| Crystal | Symmetry | experiment | Theory | Formation energy [eV atom⁻¹] |
|---|---|---|---|---|
| Zr2Ag | C2/m | - | r2SCAN meta-GGA | -0.02 |
| monoclinic Na3CeZr2S6 | C2/m | - | r2SCAN meta-GGA | -1.82 |
| CdS2O3·2H2O | P21/c | - | r2SCAN+rVV10 | -1.13 |
| monoclinic La6FeAg2 | P2_1/c | - | r2SCAN meta-GGA | -0.02 |
| hexagonal YIrSb | P-62m | - | r2SCAN meta-GGA | -0.97 |
| monoclinic TlSrTaS4 | P2_1/m | - | r2SCAN+rVV10 | -1.37 |
| La5CTe4 | I4 | - | r2SCAN+rVV10 | -1.49 |
| triclinic Li6Ni5O10 | P-1 | - | r2SCAN+U | -1.49 |
| tetragonal Mg5ZnIn2 | I4/mmm | - | r2SCAN meta-GGA | -0.06 |
| triclinic V3OF11 | P-1 | - | r2SCAN+U+rVV10 | -2.87 |
| monoclinic NaPbInCl4 | P2_1/m | - | r2SCAN+rVV10 | -1.41 |
| tetragonal Fr2AgF8 | I4/mmm | - | r2SCAN meta-GGA | -1.65 |
| triclinic ScPSe3S | P-1 | - | r2SCAN+rVV10 | -0.92 |
| orthorhombic Mn3Pt | Pmmn | - | r2SCAN meta-GGA | -0.49 |
| Ca3Si4 | Immm | Ca3Si4 (P63/m): formation enthalpy = -284.2 kJ/mol (powder, 298 K, Knudsen effusion mass spectrometry and microbalance) | r2SCAN meta-GGA | -0.51 |
| orthorhombic Cs8Bi2Te | Immm | - | r2SCAN+rVV10 | -0.73 |